{"formula": "Bi2Te3", "case": "sheet, two layers, turned 180°, Te over a deeper Te", "xc": "HSE06", "calculated minimum direct band gap [eV]": 1.010}
{"formula": "LiGaSeS", "sg": "#10", "case": "1/1 superlattice", "xc": "PBEsol", "average electron effective mass [mₑ]": 0.51}
{"formula": "Pb4S2SeTe", "sg": "#6", "xc": "PBEsol", "volume [Å^3/atom]": 29}
{"formula": "Li2HfV", "sg": "Pmmm", "xc": "PBE", "density of states within about 0.4 eV of the Fermi energy [states/eV per atom]": 0.815, "highest phonon frequency at q = 0 for the cell used in the calculation [cm-1]": 462.6}
{"formula": "hcp iridium", "sg": "#194", "xc": "PET-OMAD-S (machine-learned potential)", "volume [Å^3/atom]": 14, "measured": "Ir (Fm-3m): volume = 14.15 Å³/atom (diffraction)"}
{"formula": "ordered CdTe0.5Se0.5", "sg": "#186", "xc": "r2SCAN", "enthalpy of formation [eV atom⁻¹]": -0.6}
{"formula": "Al3Ga3P4As2", "sg": "#8", "case": "1/1 superlattice", "xc": "PBE0@PBE", "calculated VBM–CBM gap [eV]": 2.7}
{"formula": "B4AsPSb2", "sg": "R3m", "case": "1 + 1 superlattice", "xc": "PET-OMAD-S (machine-learned potential)", "isotropic shear modulus μ (Hill approximation) [GPa]": 83.32, "polycrystalline Young's modulus (Hill) [GPa]": 203.2, "C11 [GPa]": 234.6, "C12 [GPa]": 62.87, "C13 [GPa]": 57.69, "C33 [GPa]": 262.1}
{"formula": "PtPdSe4", "sg": "#10", "xc": "rVV10", "remark": "doubtful: it includes the strain energy of another functional's geometry", "enthalpy of formation [eV atom⁻¹]": -0.3}
{"formula": "CeLaTa2Se2", "sg": "#99", "xc": "PBE", "calculated VBM–CBM gap [eV]": 0.0}
{"formula": "TaS2", "case": "sheet, two layers, turned 180°, S over S", "xc": "PBE+D3(BJ)", "density of states within about 0.2 eV of the Fermi energy [states/eV per atom]": 0.748, "interlayer binding energy Eb of the two sheets [J/m²]": 0.364}
{"formula": "HfCoNi", "sg": "#74", "case": "1/1 superlattice", "xc": "PBEsol", "remark": "doubtful: it includes the strain energy of another functional's geometry", "enthalpy of formation [eV atom⁻¹]": -0.4}
{"formula": "w-aluminum nitride", "xc": "GLLB-SC", "average electron effective mass [mₑ]": 0.32}
{"formula": "WSSe", "case": "nanosheet", "xc": "rSCAN", "remark": "doubtful", "IP [eV]": 5.3}
{"formula": "cobalt (Co)", "sg": "#225", "xc": "PBEsol", "density of states within about 0.4 eV of the Fermi energy [states/eV per atom]": 1.109, "spin polarisation of the electronic states near the Fermi level [%]": -70.31, "maximum atom-resolved spin moment [μ_B]": 1.731, "measured": "Co (cubic close-packed (fcc), nanocrystalline, Fm-3m): ordered moment = 1.8 μB (film, 21.6 nm, for Co, 300 K, SQUID magnetometry)"}
{"formula": "lead selenide (PbSe)", "case": "nanosheet, parallel bilayer, Pb-on-Se stacking", "xc": "HSE06@PBE", "calculated minimum direct band gap [eV]": 1.253}
{"formula": "PdFe2", "sg": "I4/mmm", "xc": "revTPSS", "density of states within about 0.4 eV of the Fermi energy [states/eV per atom]": 0.862, "spin polarisation of the electronic states near the Fermi level [%]": -62.57, "maximum atom-resolved spin moment [μ_B]": 2.842}
{"formula": "cubic Ag2O", "sg": "Pn-3m", "xc": "TPSS", "remark": "doubtful: it includes the strain energy of another functional's geometry", "enthalpy of formation [eV atom⁻¹]": 0.0, "measured": "formation enthalpy = -31 kJ/mol (cubic, 298 K)"}
{"formula": "BaSrPt2As2", "sg": "#164", "case": "1/1 superlattice", "xc": "PBE", "remark": "doubtful: it includes the strain energy of another functional's geometry", "enthalpy of formation [eV atom⁻¹]": -0.9}
{"formula": "MoSeTe", "case": "nanosheet, bilayer, one layer rotated by 180°, Se directly above Te", "xc": "HSE06", "remark": "doubtful", "conduction band minimum below the vacuum level [eV]": 3.3}
{"formula": "BST50 (BaSrTi2O6)", "sg": "#51", "case": "2/2 superlattice", "xc": "rigid-ion Morse (force field)", "volume [Å^3/atom]": 12}
{"formula": "ordered Zn0.5Cd0.5Te", "sg": "#115", "xc": "rSCAN", "average electron effective mass [mₑ]": 0.10}
{"formula": "InAlPBi", "sg": "#156", "xc": "PBEsol", "calculated VBM–CBM gap [eV]": 0.0}
{"formula": "PtTe", "case": "nanosheet, bilayer, one layer rotated by 180°, Te directly above Pt", "xc": "LDA", "density of states within about 0.2 eV of the Fermi energy [states/eV per atom]": 0.515, "interlayer binding energy Eb of the two sheets [J/m²]": 0.613}
{"formula": "ScTlSeS", "sg": "#11", "case": "2/2 superlattice", "xc": "PET-OMat-S (machine-learned potential)", "B0 [GPa]": 45}
{"formula": "InGa2AlAs2P2", "sg": "#6", "case": "3/3 superlattice", "xc": "PBE", "average electron effective mass [mₑ]": 0.09}
{"formula": "Sn2Ge2TeSSe2", "sg": "Pm", "case": "1 + 1 superlattice", "xc": "HSE06", "calculated VBM–CBM gap [eV]": 0.9}
{"formula": "2H-copper scandium oxide", "sg": "#194", "xc": "PW91", "average electron effective mass [mₑ]": 1.01}
{"formula": "antimony selenide (Sb2Se3)", "case": "nanosheet", "xc": "r2SCAN+D3(BJ)", "conduction band minimum below the vacuum level [eV]": 4.7}
{"formula": "BiSbTe3", "case": "nanosheet, bilayer, one layer rotated by 180°, Te directly above Sb", "xc": "PBEsol+D3(BJ)", "IP [eV]": 4.9}
{"formula": "CaLa", "sg": "#129", "case": "2/2 superlattice", "xc": "PBEsol", "(ρλ)_c [10⁻¹⁶ Ω m²]": 25.20}
{"formula": "Li2SrTaNbO7", "sg": "#123", "case": "2/2 superlattice", "xc": "PBE0@PBE", "calculated VBM–CBM gap [eV]": 4.2}